Computed values

Q: What does DFT (r2SCAN) give for Sc8C3P4 [R-3m, rhombohedral]?
A: The shear modulus μ is 59 GPa and the elastic modulus (E) is 151 GPa.

Q: What does DFT (r2SCAN) give for MgTi5N6 [C2/m, monoclinic]?
A: The shear modulus μ is 201 GPa and the elastic modulus (E) is 485 GPa.

Experimentally, Zr (P63/mmc) has a shear modulus of 37.5 GPa (298 K, ultrasonic sound velocities). Experimentally, Zr (hcp, P63/mmc) has a Young's modulus of 96 GPa.
Q: What does r2SCAN+D4 give for zirconium (Zr) [R-3m, rhombohedral]?
A: The shear modulus μ is 28 GPa and the elastic modulus (E) is 77 GPa.

Task: estimate the r2SCAN+rVV10 result for BiMg2VO6 [Pnma, orthorhombic].
Answer: shear modulus μ 44 GPa and elastic modulus (E) 114 GPa

Q: What does DFT (r2SCAN) give for Bi8Ni8O23 [Pmn21]?
A: The shear modulus μ is 59 GPa and the elastic modulus (E) is 151 GPa.

Task: estimate the DFT (r2SCAN) result for NbCuSi [Pnma, orthorhombic].
Answer: shear modulus μ 105 GPa and elastic modulus (E) 266 GPa

Q: What does r2SCAN+D4 give for GeSbTe3 [R3m]?
A: The shear modulus μ is 11 GPa and the elastic modulus (E) is 28 GPa.

Q: What does DFT (r2SCAN) give for HfMo6S8 [P1, triclinic]?
A: The shear modulus μ is 46 GPa and the elastic modulus (E) is 120 GPa.